DFT results

## (010)-oriented brookite TiO2 surface (#61), thickness t = 9.2 Å
PBEsol+U results
VBM depth below vacuum: 7.74 eV
experimental value: TiO2 (anatase, I41/amd): ionisation energy = 7.3 eV (valence band maximum relative to vacuum)

## (11-20)-oriented CuPt-ordered Ga2PAs surface, thickness t = 6.0 Å
WC results
VBM depth below vacuum: 5.20 eV

## Hf2N2IBr, 2D sheet
HSE06 results
remark: doubtful
VBM depth below vacuum: 5.94 eV

## (100)-oriented Li2CaSiO4 surface (#121), thickness t = 5.0 Å
r²SCAN results
VBM depth below vacuum: 6.86 eV

## cadmium mercury telluride CdHg2Te3 (#44), (010) slab, thickness t = 20.7 Å
HSE06+D3(BJ) results
VBM depth below vacuum: 5.41 eV

## (100)-oriented Cd2HgSSe2 surface (#44), thickness t = 6.4 Å
HSE06@PBE results
VBM depth below vacuum: 6.11 eV

## InGaSeTe (#156), 2D sheet, 2L
HSE06@PBE results
remark: doubtful
VBM depth below vacuum: 5.68 eV

## HfO2 (Pca21), (100) surface, 10.4 Å film
HSE06@PBE results
VBM depth below vacuum: 8.43 eV

## tin oxide SnO2 (#154), (0001) slab, thickness t = 14.6 Å
r²SCAN results
VBM depth below vacuum: 7.68 eV
experimental value: SnO2 (rutile, P42/mnm): ionisation energy = 8.5 eV

## CdI2-type HfS2, 2D sheet, layer number N = 1
PBE results
VBM depth below vacuum: 6.58 eV

## (100)-oriented GeSc2SeTe3 surface (#44), thickness t = 8.7 Å
HSE06 results
VBM depth below vacuum: 4.96 eV

## Sb2S3 (C2/m), sheet, 3 layers
RPBE+D3 results
remark: doubtful
VBM depth below vacuum: 5.50 eV

## indium aluminum phosphide InAlP2 (#115), (100) slab, thickness t = 10.0 Å
PBEsol results
VBM depth below vacuum: 5.34 eV

## indium gallium sulfide InGaS3 (#12), (100) slab, thickness t = 8.0 Å
r²SCAN results
VBM depth below vacuum: 7.07 eV

## (001)-oriented Rb5H4Cl surface (#139), thickness t = 12.4 Å
HSE06@PBE results
VBM depth below vacuum: 4.35 eV

## GeSb2Te4, Bi_Sb defect (site 1 of 2) in a sheet, 1 of 8 replaced
HSE06@PBE results
remark: doubtful
VBM depth below vacuum: 4.69 eV